According to LDA, a sheet of CdCl2 [R-3m] (2 layers) has an IP of 8.29 eV.

According to r2SCAN, monoclinic Al6P3Sb2As [Pm] has a ρ of 3.360 g/cm³, an average nearest-neighbor distance of 2.431 angstrom, a cell parameter a of 7.033 angstrom, a lattice constant b of 4.055 angstrom, a unit-cell parameter c of 9.932 angstrom and a cell angle beta (conventional cell) of 90.02 degrees.

At the LDA level, the (010) surface of PtNiGe2 [Pmc21] (5.9 Å film) shows a surface energy per unit area of 2.03 J/m^2.

At the r2SCAN level, BaSr [Pm-3m] shows a compression modulus of 10 GPa.

According to PBE, BiSbSeTe2 [P21/m] has a calculated VBM–CBM gap of 0.00 eV.

According to PBE+D3(BJ), a neutral Se-on-Te antisite (site 1 of 8) in Bi3Sb3SeTe8 [P1] (30-atom cell) has a mean outward relaxation of the nearest neighbours around the defect of -0.040 angstrom and a maximum host-atom displacement of 0.061 angstrom.

At the r2SCAN level, a (11-20)-oriented surface of trigonal Mg2CdZnO4 [P3m1] (t_film = 5.0 Å) shows an IP of 5.77 eV.

When undoped Se (P3121) is measured, the band gap is 1.85 eV. According to HSE06, a neutral O interstitial in Se [P3121] (27-atom cell) has a calculated widest gap in the density of states around E_F of 1.117 eV and a calculated energy separation between the highest filled and lowest empty states of 1.117 eV.